DFT (r2SCAN) gives Ti3Mg5 [#47] (remark: without LO-TO splitting) a top optical phonon of 303 cm⁻¹. PET-OMat-S (machine-learned potential) gives Ga3Al3P2Sb4 [#156] (-0.75% uniaxial deformation along [11-20]) (remark: without LO-TO splitting) a top optical phonon of 404 cm⁻¹. DFT (r2SCAN) predicts that rhombohedral BiFeO3 [R3c] (+2% biaxial strain in the (10-10) plane) (remark: without LO-TO splitting) has a top optical phonon of 627 cm⁻¹. Experiment gives unstrained BiFeO3 (R3c) a highest zone-centre phonon of 598.84 cm⁻¹ (E mode, highest Raman-active mode). DFT-PBEsol gives KNa2LaI6 [#146] (remark: without LO-TO splitting) a top optical phonon of 152 cm⁻¹. PET-OMAD-S (machine-learned potential) gives Cd2Zn2SSe3 [#156] (remark: without LO-TO splitting) a top optical phonon of 308 cm⁻¹. DFT-PBEsol gives double perovskite MgLa2GeO6 (remark: without LO-TO splitting) a top optical phonon of 707 cm⁻¹. r2SCAN+D3(BJ) predicts that solid hydrogen peroxide (HO) (biaxially strained by +1.6% in the (110) plane) (remark: without LO-TO splitting) has a top optical phonon of 3370 cm⁻¹. PET-OMat-S+D3(BJ) (machine-learned potential) gives delafossite CuGaO2 [R-3m] (+0.5% biaxial strain in the (10-10) plane) (remark: without LO-TO splitting) a top optical phonon of 685 cm⁻¹. Experiment gives unstrained CuGaO2 (rhombohedral delafossite, R-3m) a highest zone-centre phonon of 729 cm⁻¹ (Raman spectroscopy). DFT (LDA) gives Ge3Si5 [#160] (+1.6% uniaxial deformation along [0001]) (remark: without LO-TO splitting) a top optical phonon of 495 cm⁻¹. DFT (r2SCAN) predicts that Ti5Al2 [#12] (under an applied pressure of 3 GPa) (remark: without LO-TO splitting) has a top optical phonon of 340 cm⁻¹. r2SCAN+D4 predicts that MgCdO2 [#166] (remark: without LO-TO splitting) has a top optical phonon of 522 cm⁻¹. DFT-PBEsol predicts that orthorhombic LaYO3 [#62] (+2.4% biaxial (001) strain at constant perpendicular cell length) (remark: without LO-TO splitting) has a top optical phonon of 569 cm⁻¹. DFT-PBEsol gives MnFePd [#107] (remark: not the ground state; doubtful: the cells may be in different spin or electronic states, so their differences needn't come from the stated change; without LO-TO splitting) a top optical phonon of 277 cm⁻¹. GFN1-xTB (tight binding) gives MoV3C4 [#25] (remark: without LO-TO splitting) a top optical phonon of 628 cm⁻¹. PET-OMat-S (machine-learned potential) predicts that CoPdNi4 [Cmmm] (+2.25% biaxial strain in the (001) plane, other dimensions held) (remark: without LO-TO splitting) has a top optical phonon of 237 cm⁻¹. DFT-PBEsol gives CaZn3SeTe3 [#160] (under an applied pressure of 4 GPa) (remark: without LO-TO splitting) a top optical phonon of 258 cm⁻¹. hybrid DFT (HSE06) gives MoPd4 [#87] (+3% biaxial (001) strain at constant perpendicular cell length) (remark: without LO-TO splitting) a top optical phonon of 193 cm⁻¹. DFT (r2SCAN) predicts that La2O [#186] (remark: without LO-TO splitting) has a top optical phonon of 237 cm⁻¹. DFT (r2SCAN) predicts that MgZn3S3Se [#156] (remark: without LO-TO splitting) has a top optical phonon of 382 cm⁻¹. DFT-PBEsol gives RbLiHgTe2 [#119] (remark: without LO-TO splitting) a top optical phonon of 270 cm⁻¹. DFT (r2SCAN) predicts that Cs4AuI2Cl [P2/m] (remark: without LO-TO splitting) has a top optical phonon of 95 cm⁻¹. PET-OMAD-S (machine-learned potential) predicts that Sc2InYN4 [#65] (remark: without LO-TO splitting) has a top optical phonon of 623 cm⁻¹. PET-OMat-S (machine-learned potential) predicts that Nb3Ru2Mo [#38] (remark: without LO-TO splitting) has a top optical phonon of 244 cm⁻¹. PET-MAD-S 1.6 (machine-learned potential) predicts that Ge4SnSSe4 [#160] (+2.25% uniaxial deformation along [1-100]) (remark: without LO-TO splitting) has a top optical phonon of 254 cm⁻¹. PET-OMAD-S (machine-learned potential) gives Y2C electride (remark: without LO-TO splitting) a top optical phonon of 407 cm⁻¹. PET-MAD-S 1.6 (machine-learned potential) gives K2NaLiTeSe [#24] (remark: without LO-TO splitting) a top optical phonon of 300 cm⁻¹. MACE-MPA-0 (machine-learned potential) gives Cs3SeO4H [#215] (remark: without LO-TO splitting) a top optical phonon of 743 cm⁻¹. DFT (r2SCAN) gives Ru2AlSi [Fm-3m] (-0.5% uniaxial strain along [110]) (remark: without LO-TO splitting) a top optical phonon of 360 cm⁻¹. DFT (r2SCAN) predicts that KYTe2 [#160] (remark: without LO-TO splitting) has a top optical phonon of 187 cm⁻¹. DFT-PBEsol predicts that B1 GaN (remark: without LO-TO splitting) has a top optical phonon of 242 cm⁻¹. As measured, GaN (F-43m) has a highest zone-centre phonon of 552 cm⁻¹. rev-vdW-DF2 gives BiSeI [#12] (remark: without LO-TO splitting) a top optical phonon of 174 cm⁻¹. Experimentally, BiSeI (Pnma) has a highest zone-centre phonon of 181 cm⁻¹ (film, Raman). DFT-PBEsol predicts that Zr4InB2Se [#187] (remark: without LO-TO splitting) has a top optical phonon of 542 cm⁻¹.